Simulation summary

[r2SCAN+rVV10] Ba2P in No. 166: bulk elastic modulus = 14 GPa
[r2SCAN+rVV10] Rb2TeCl4 in No. 139: average volume per atom = 33 Å³/atom
[r2SCAN] ScMo3N6 in No. 182, (11-24) face: surface energy γ = 1.1 J/m²
[r2SCAN] MgHfSe3 in No. 162: theoretical band-gap energy = 1.1 eV
[r2SCAN] Mg6Hf13N19 in R-3: bulk elastic modulus = 234 GPa
[r2SCAN+rVV10] Sr3SnI2 in No. 71: net magnetic moment μ = 0.0 μ_B/atom
[r2SCAN] HfMnHg in No. 129: average volume per atom = 19 Å³/atom
[r2SCAN+U ΔSCF, scaled to measurement] Sr3SiO5 in No. 130, site: Sr1: estimated position of the lowest-energy 4f–5d absorption of trivalent cerium = 2.94 eV
[r2SCAN] TaN in Amm2: shear modulus of elasticity = 218 GPa, Young's modulus of elasticity = 538 GPa [measured: TaN (ε, P-62m): Young's modulus 575.65 GPa (293 K)]
[HSE06] Cd2SbI in I-42d: theoretical smallest valence-to-conduction band separation at the same k-point = 1.51 eV, theoretical Eg^SOC = 1.27 eV
[r2SCAN] ScCu in No. 63: average volume per atom = 18 Å³/atom [measured: ScCu (Pm-3m): volume 17.26 Å³/atom (diffraction)]
[PBEsol] CaOs2Ge2 in No. 139: bulk elastic modulus = 135 GPa
[r2SCAN] TlGa5(OH)6F12 in No. 2, (10-2) face: valence band maximum below the vacuum level = 8.7 eV
[r2SCAN+rVV10] CsTh2P3 in No. 164, elements: metals: minimum swap energy ΔE_swap over pairs of unlike atoms = 4.69 eV
[r2SCAN] RbCu2Ga3O6 in No. 166: density = 6.16 g/cc, formation energy ΔEcp relative to the most competing phases = 92 meV per atom, E_coh per atom = 4.43 eV/atom
[r2SCAN] Ca4Ge3Si(BO3)8 in No. 2: density = 3.69 g/cc, formation energy ΔEcp relative to the most competing phases = 24 meV per atom, E_coh per atom = 6.23 eV/atom